When the potassium indium oxide KInO2 (R-3m) is calculated with HSE06 hybrid DFT, the calculated band gap is 3.73 eV.
When CaPb2I6 (I-4m2) is calculated with rev-vdW-DF2, the calculated band gap is 1.56 eV.
We ran HSE06 hybrid DFT on olivine-type BeAl2O4 and found that its calculated band gap is 8.34 eV. In the lab, it shows a band gap of 9.0 eV (single crystal, 300 K, estimate from VUV reflection and luminescence excitation spectra).
We ran r2SCAN meta-GGA on K3W2Co4As6 (I4/mmm) and found that its calculated band gap is 0.00 eV.
When SrHfS2 (P63/mmc) is calculated with r2SCAN meta-GGA, the calculated band gap is 0.00 eV.
We ran HSE06 hybrid DFT on BiAlTeO6 (P312) and found that its calculated band gap is 3.89 eV.
When ScHf10N12 (P3m1) is calculated with r2SCAN meta-GGA, the calculated band gap is 0.00 eV.
We ran r2SCAN meta-GGA on LaNiSi (P4/nmm) and found that its calculated band gap is 0.00 eV. Measurements on LaNiSi (I41md) find a band gap of 0 eV (a metal, no gap).